Computed values

Q: What does B3PW91 give for Cs1 Sb1 Se1 Te1 (R3m)?
A: The calculated lowest direct band-gap energy E_dir is 2.274 eV.

Q: What does PET-OMat-S (machine-learned potential) give for HfZrB4 (P6/mmm) (-3% biaxial strain in the (10-10) plane, other dimensions held)?
A: The energy difference ΔE with respect to the unstrained lattice is 38.52 meV atom⁻¹ and the mean biaxial stress (tension positive) is -21.71 GPa.

Task: estimate the LDA result for Br2 La2 Sn1 (R-3m).
Answer: calculated lowest direct band-gap energy E_dir 0.399 eV

Q: What does SevenNet-l3i5+D3(BJ) (machine-learned potential) give for Cd3 F6 S2 Si1 (P-3m1)?
A: The cell volume per atom is 16.9 Å³/atom.

Q: What does r²SCAN give for Al1 Ru1 Ta1 (Pmma)?
A: The E_form is -0.35 eV per atom.

Q: What does GFN1-xTB (tight binding) give for ordered Ga0.8Al0.2As (I-4) (biaxially strained by +0.5% in the (001) plane)?
A: The cell volume per atom is 23.7 Å³/atom.

Task: estimate the HSE result for Ba1 Br1 S1 (C2/m).
Answer: CBM effective mass 0.64 mₑ

Q: What does GGA-PBEsol give for MgFePd6 (P4/mmm) (+2% biaxial strain in the (001) plane, other dimensions held)?
A: The mean density of states in a window of roughly ±0.2 eV centred on E_F is 0.926 states/eV per atom, the spin polarization near the Fermi level is -10.23 %, the highest spin magnetic moment among all atomic sites is 3.225 Bohr magnetons, the E_MAE (easy axis > 0) is -0.011 meV atom⁻¹, the K_u is -0.118 MJ/m³ and the orbital moment m_orb of the most strongly magnetic element is 0.061 Bohr magnetons.

Task: estimate the r²SCAN result for Mg1 Pb2 Se4 Zn1 (Pm).
Answer: reciprocal of the direction-averaged inverse hole effective mass 0.656 mₑ

Q: What does HSE06+D3 give for C4H20B4Cl2N2O6 (P-1) (+2.4% uniaxial strain along [010], other dimensions held)?
A: The average nearest-neighbor distance ⟨d_NN⟩ is 1.153 Å, the shortest H–X distance (X in the first shell) is 0.981 Å and the maximum distance from H to its first-shell neighbors is 1.089 Å.

Q: What does revTPSS give for Cr1 Mn1 Pt6 (P4/mmm)?
A: The mean density of states in a window of roughly ±0.2 eV centred on E_F is 1.053 states/eV per atom, the spin polarization near the Fermi level is 44.14 % and the highest spin magnetic moment among all atomic sites is 3.768 Bohr magnetons.

Q: What does SG4 give for Be1 Mg1 P4 Pb1 Sn1 (Ama2)?
A: The cell volume per atom is 22.4 Å³/atom.

Q: What does HLE16 give for pyrochlore Bi2Sn2O7 (biaxially strained by -2% in the (110) plane) (remark: doubtful)?
A: The reciprocal of the direction-averaged inverse hole effective mass is 3.782 mₑ.

Q: What does HSE give for Ag2 Br4 K1 Rb5 (C2/m)?
A: The E_form is -1.21 eV per atom.

Task: estimate the SOGGA11 result for As5 In6 P1 (C222).
Answer: cell volume per atom 28.5 Å³/atom

Task: estimate the PBEsol+SOC result for L10 CoPt (biaxially strained by -0.75% in the (001) plane).
Answer: magnetization M 1.05 μB per atom
When unstrained CoPt (P4/mmm) is measured, the net moment is 1.2 μB/atom.

Q: What does GGA-PBEsol give for As4 Si3 (P-43m)?
A: The Poisson's ratio ν_H in the Hill approximation is 0.236, the v_L (polycrystal) is 5.263 km s⁻¹, the v_t (polycrystal) is 3.095 km s⁻¹ and the Debye temperature from elastic wave velocities is 369.2 K.

Q: What does r²SCAN+SOC give for Cu2 La3 Sn4 (C2/m) (+2% biaxial strain in (100), no Poisson relaxation)?
A: The mean density of states in a window of roughly ±0.2 eV centred on E_F is 0.431 states/eV per atom.

Task: estimate the SevenNet-l3i5 (machine-learned potential) result for GeSi8C (R3m) (-4.5% uniaxial strain along [11-20]).
Answer: energy difference ΔE with respect to the unstrained lattice 11.34 meV atom⁻¹ and σ (uniaxial, tension positive) -4.124 GPa

Q: What does rev-vdW-DF2 give for Cu1 O3 Sc1 Zn1 (P3m1) (remark: doubtful: the gap is so narrow that the bands may be crossed or inverted)?
A: The calculated lowest direct band-gap energy E_dir is 0.244 eV.

Task: estimate the LDA result for Cd2 Hg1 Mg1 S4 (I-42m).
Answer: CBM effective mass 0.12 mₑ

Q: What does LDA give for SiO2 (P6222) (+0.8% uniaxial strain along [0001])?
A: The CBM effective mass is 0.53 mₑ.
Measurements on SiO2 (amorphous) find an electron mass of 0.5 m_e (film, tunnelling effective mass, thermally grown thin oxide, Fowler-Nordheim tunnelling).

Task: estimate the r²SCAN result for Cd2 O4 Pb1 (Pbam).
Answer: Debye temperature from elastic wave velocities 312.7 K

Task: estimate the PET-OMat-S (machine-learned potential) result for Ba1 Mo1 Se3 (Pm-3m).
Answer: cell volume per atom 26.0 Å³/atom

Task: estimate the GGA-PBEsol result for Co3 Ir3 Nb2 (P-6m2).
Answer: magnetization M 0.07 μB per atom

Task: estimate the PBEsol+D3(BJ) result for F6 Rb3 Sb1 (R3) (+2% biaxial strain in (0001), no Poisson relaxation).
Answer: calculated lowest direct band-gap energy E_dir 4.460 eV

Task: estimate the GGA-PBEsol result for YRu4Si6 (I-42m).
Answer: cell volume per atom 15.9 Å³/atom

Q: What does HSE give for Ni4 Ru1 Ta1 (F-43m)?
A: The calculated band-gap energy is 0.00 eV.

Task: estimate the GGA-PBEsol result for Hg1 O9 Sb2 Sr3 (P-3m1).
Answer: calculated band-gap energy 0.00 eV

Q: What does MACE-MPA-0 (machine-learned potential) give for Fe1 Ge1 Rh1 Ti1 (F-43m)?
A: The K_0 is 215 GPa.

Task: estimate the SevenNet-0 (machine-learned potential) result for Ag2 Cu1 Fe1 O8 P2 (P-4) (+3% axial strain in the [001] direction) (remark: doubtful: it relaxed to a cell whose proportions differ from the given one's by over 8%).
Answer: energy difference ΔE with respect to the unstrained lattice 0.177 meV atom⁻¹ and σ (uniaxial, tension positive) 0.128 GPa

Task: estimate the HSE result for La2PtNi3 (R-3m).
Answer: lowest zone-center optical phonon frequency (negative if imaginary) 66.74 cm-1